Simulation summary

| crystal | symmetry | system | theory | remark | result | measured |
|---|---|---|---|---|---|---|
| fluorite-type BiO₂ | - | - | PBEsol | - | density of states at the Fermi level 0.689 states/eV per atom; mean Fermi velocity 2.856 10⁵ m/s; shear modulus (Hill average) 50.43 GPa; Young's modulus (Hill average) 136.4 GPa; elastic constant C11 265.1 GPa; elastic constant C12 98.48 GPa | - |
| HfSeTe | No. 12 | uniaxial [010] strain of -1.5% | PBE+D3(BJ) | - | density of states at the Fermi level 0.163 states/eV per atom; energy relative to the unstrained cell 1.540 meV/atom; uniaxial stress, positive in tension -1.175 GPa | - |
| BaSrV₂O₆ | No. 123 | - | r2SCAN | - | density of states at the Fermi level 0.355 states/eV per atom | - |
| Mn₂FeCo | No. 123 | uniaxial [001] strain of +1% | LDA (VWN) | - | density of states at the Fermi level 1.095 states/eV per atom; mean Fermi velocity 2.139 10⁵ m/s; spin polarisation near the Fermi level 72.00 %; largest spin moment on one atom 2.111 μB | - |
| WPI | No. 187 | - | rev-vdW-DF2 | - | density of states at the Fermi level 0.533 states/eV per atom | - |
| Re2S3Se | P3m1 | - | LDA | - | density of states at the Fermi level 0.848 states/eV per atom | - |
| Pt₂Fe₃ | No. 71 | - | PBE | - | density of states at the Fermi level 0.911 states/eV per atom; spin polarisation near the Fermi level -61.48 %; largest spin moment on one atom 2.894 μB | - |
| C54 TiSi₂ | - | (010) in-plane biaxial strain of -0.8% | PBEsol | - | density of states at the Fermi level 0.379 states/eV per atom; mean in-plane stress, positive in tension -3.923 GPa | - |
| LuZrPtAu3 | Cm | at 16 GPa | r2SCAN | - | density of states at the Fermi level 0.318 states/eV per atom | - |
| NiAs-type RhBi | - | - | PBE | - | density of states at the Fermi level 0.693 states/eV per atom; mean Fermi velocity 5.960 10⁵ m/s | - |
| cubic perovskite SrNbO₃ | - | (001) in-plane biaxial strain of -2.4% | WC | doubtful: the k-mesh, or the interpolation on it, may be too coarse | density of states at the Fermi level 0.237 states/eV per atom | - |
| Ge₃C | No. 160 | - | optB86b-vdW | - | density of states at the Fermi level 0.138 states/eV per atom | - |
| Ni | No. 194 | - | PBEsol | - | density of states at the Fermi level 1.740 states/eV per atom; mean Fermi velocity 2.174 10⁵ m/s; spin polarisation near the Fermi level -79.63 %; largest spin moment on one atom 0.643 μB | Ni (Fm-3m): ordered moment = 0.62 μB (for Ni, neutron scattering) |
| La2TiFeO6 | P4/mmm | at 5 GPa | PBEsol | - | density of states at the Fermi level 0.439 states/eV per atom; spin polarisation near the Fermi level -66.07 % | - |
| GeSiC | No. 156 | - | PBE | - | density of states at the Fermi level 0.193 states/eV per atom | - |
| Hg₂TeS | No. 166 | - | PBEsol | - | density of states at the Fermi level 0.553 states/eV per atom | - |